DFT results

Task: estimate the DFT-r2SCAN result for a neutral In monovacancy in zinc-blende indium arsenide (32-site supercell).
Answer: average nearest-neighbor outward relaxation at the defect site -0.334 Å and largest atomic shift in the host crystal 0.334 Å

Task: estimate the DFT-PBEsol result for Mg₄IrPdIn₂ (P6̄m2).
Answer: formation energy per atom -0.4 eV/atom

Q: What does DFT-HSE06 give for an As substitutional on S (next to 2 Cd and 2 Zn) in ordered Cd₀.₂₅Zn₀.₇₅S (P4̄m2) (12.5% As-doped) (remark: doubtful)?
A: The calculated maximum gap around the Fermi energy is 1.692 eV, the net spin magnetic moment per cell is 0.333 μ_B and the largest atomic spin magnetic moment is 0.109 μ_B.
Experimentally, Cd0.25Zn0.75S (alloy, P63mc) has a band gap of 3.2 eV (film, optical absorption).

Q: What does DFT-PBEsol give for a neutral S self-interstitial in MgSnS₂ (Pmmm) (24-atom cell, μi = μi(pure element))?
A: The ΔEf is 1.2 eV.

Task: estimate the DFT-r2SCAN result for hexagonal indium nitride.
Answer: cell length a 3.548 Å and c lattice constant 5.722 Å
As measured, it has a = 3.533, c = 5.693 Å (300 K).

Q: What does DFT-r2SCAN give for a Ge substitutional on Al in SrAl₂Te₄ (Cccm) (1 out of 8)?
A: The energy of substitution is 1.8 eV.

Task: estimate the optB88-vdW result for Se substituting for I (site 1 of 2) in S4O15I2 (P1) (25% Se) (remark: doubtful: differences from other cells or methods may come from unequal k-meshes, smearings or other settings).
Answer: largest atomic spin magnetic moment 0.487 μ_B

Q: What does DFT-r2SCAN give for an Ag substitutional on Ga in FeCo₂Ga (Fm3̄m) (1 out of 8)?
A: The D(E) averaged from about 0.4 eV below to about 0.4 eV above EF is 0.465 states/eV per atom, the spin polarization ratio near the Fermi energy is -27.85 %, the net spin magnetic moment per cell is 43.8 μ_B and the largest atomic spin magnetic moment is 2.999 μ_B.